Calculated properties

According to rev-vdW-DF2, orthorhombic YNiSi3 (space group Cmmm) has a ΔHf of -0.71 eV/atom.
When ZnTe (F-43m) is measured, the highest zone-centre phonon is 177 cm⁻¹ (zinc blende, single crystal, 300 K, off-resonance Raman). According to OFR2, ZnTe (space group F-43m) (remark: without LO-TO splitting) has a highest phonon wavenumber at q = 0 (without LO–TO splitting) of 181 cm-1.
At the DFT-PBEsol level, trigonal ZrSeS (space group P3m1) shows a ΔHf of -1.46 eV/atom.
In the lab, AgAuTe4 (P2/c) shows a bulk modulus of 41.1 GPa (low-pressure monoclinic P2/c, single crystal, 300 K, high-pressure XRD). According to HSE06, Reuss's bound, as under hydrostatic pressure, sylvanite (AgAuTe4) has a bulk modulus B of 26 GPa.
At the DFT-r2SCAN level, C14 Laves phase TiCr2 shows a μ_spin(Ti) of 0.00 μ_B and a μ_spin(Cr) of 0.00 μ_B.
Experimentally, Pb2O3 (P21/c) has a volume of 15.28 Å³/atom (diffraction). According to optB86b-vdW, monoclinic Pb2O3 (space group P21/c) has a volume of 15.7 Å³/atom.
Experiment gives ZrZn2 (Fd-3m) a Debye temperature of 340 K (single crystal, calorimetric, T^3 term of the specific heat below 7 K). At the revTPSS level, C15 ZrZn2 (space group Fd-3m) shows a longitudinal acoustic velocity (vL) of 5.30 km/s, a transverse sound speed cT of 3.04 km/s and a characteristic Debye temperature Θ of 397 K.
Measurements on KYbSiS4 (P21) find a volume of 24.10 Å³/atom (298 K, diffraction). According to rev-vdW-DF2, monoclinic KYbSiS4 (space group P21) has a volume of 24.0 Å³/atom.
At the PBE0 level, CeIr2 (space group Fd-3m) shows a volume of 18.6 Å³/atom.
Measurements on NiWO4 (P2/c) find a volume of 10.65 Å³/atom (diffraction). According to DFT-PBE, monoclinic NiWO4 (space group P2/c) has a volume of 10.9 Å³/atom.
Experiment gives TiTe2 (P-3m1) a band gap of 0 eV (metallic, no gap). At the optB88-vdW level, 1T-TiTe2 (space group P-3m1) shows a calculated E_gap of 0.00 eV.
Measurements on Mg2SiO4 (Pnma) find a bulk modulus of 129 GPa (olivine, 298 K). According to AM05, forsterite (Mg2SiO4) has a bulk modulus B of 120 GPa.
According to DFT (LDA), NaAlGe (space group P4/nmm) has a calculated E_gap of 0.00 eV.
Experimentally, NdPO4 (P21/c) has a formation enthalpy of -1965 kJ/mol (monazite, powder, 298.15 K, high temperature drop solution calorimetry). According to revTPSS, monazite-(Nd) (NdPO4) has a ΔHf of -3.02 eV/atom.
Experimentally, Be2(BO3)(OH) (Pbca) has a volume of 8.27 Å³/atom (diffraction). At the BLYP level, hambergite (Be2(BO3)(OH)) shows a volume of 8.7 Å³/atom.
Measurements on NaNO2 (Imm2) find a bulk modulus of 21.9 GPa (single crystal, X-ray diffraction in a diamond anvil cell). According to rev-vdW-DF2, Reuss's bound, as under hydrostatic pressure, ferroelectric NaNO2 has a bulk modulus B of 26 GPa.
When Hf3N4 (I-43d) is measured, a = 6.701 Å (diffraction). At the r2SCAN+D3 level, cubic Hf3N4 (space group I-43d) shows a lattice parameter along the a axis of 6.682 Å.
In experiments on Mn7SiO12 (I41/acd), a = 9.427, c = 18.695 Å (diffraction). At the DFT-r2SCAN level, braunite (Mn7SiO12) shows a lattice parameter along the a axis of 9.451 Å and a c-axis length of 18.689 Å.
As measured, BaBr2 (Pnma) has a formation enthalpy of -755 kJ/mol (298 K). At the HSE06+D3 level, orthorhombic BaBr2 shows a ΔHf of -2.54 eV/atom.
Experiment gives Be3Al2Si6O18 (P6/mcc) a formation enthalpy of -9007 kJ/mol (beryl, 298 K). At the revTPSS level, beryl (Be3Al2Si6O18) shows a ΔHf of -2.87 eV/atom.
Measurements on Mn3O4 (I41/amd) find a formation enthalpy of -1386.6 kJ/mol (298 K). At the revTPSS level, tetragonal Mn3O4 (space group I41/amd) shows a ΔHf of -1.65 eV/atom.
According to SCAN, tetragonal Nd10OSe14 (space group I41/acd) (remark: 4f levels left out) has a calculated minimum direct band gap of 1.77 eV.
Experimentally, Sn3N4 (Fd-3m) has a bulk modulus of 149 GPa (γ, spinel, equation of state). At the DFT-PBE level, spinel Sn3N4 (space group Fd-3m) shows a bulk modulus B of 160 GPa.
At the RPBE level, orthorhombic Sr(OH)2 (space group Pnma) (remark: it relaxed far from the starting structure) shows a volume of 15.0 Å³/atom.
In the lab, CuCrO2 (R-3m) shows a bulk modulus of 156 GPa (3-layer polytype, powder, synchrotron XRD in diamond anvil cell). According to r2SCAN+rVV10, Reuss's bound, as under hydrostatic pressure, delafossite CuCrO2 has a bulk modulus B of 161 GPa.
In experiments on K2CuGa3Se6 (C2/c), the volume is 26.18 Å³/atom (293 K, diffraction). At the BLYP level, monoclinic K2CuGa3Se6 (space group C2/c) shows a volume of 29.1 Å³/atom.
According to r2SCAN+rVV10, cubic perovskite RbCoF3 has an E_coh of 4.34 eV/atom.
Measurements on LuRh2 (Fd-3m) find a volume of 17.04 Å³/atom (diffraction). At the DFT-PBEsol level, C15 LuRh2 (space group Fd-3m) shows a volume of 16.7 Å³/atom.
In experiments on IrO2 (P42/mnm), the formation enthalpy is -57.4 kcal/mol (298 K). According to vdW-DF3-opt2, IrO2 (space group P42/mnm) has a ΔHf of -0.97 eV/atom.
As measured, TlAgTe2 (I-4m2) has a = 3.92, c = 15.22 Å (diffraction). According to r2SCANh, tetragonal TlAgTe2 (space group I-4m2) has a lattice parameter along the a axis of 3.550 Å and a c-axis length of 18.845 Å.
Experiment gives NaSbS2 (alloy, Fm-3m) a smallest direct gap of 2.0 eV (film, optical absorption). According to LC-ωPBE, alpha-NaSbS2 (r²SCAN-relaxed geometry) has a calculated minimum direct band gap of 5.85 eV.
At the DFT-PBEsol level, monoclinic KYbW2O8 (space group C2/c) shows a μ_spin(Yb) of 0.84 μ_B.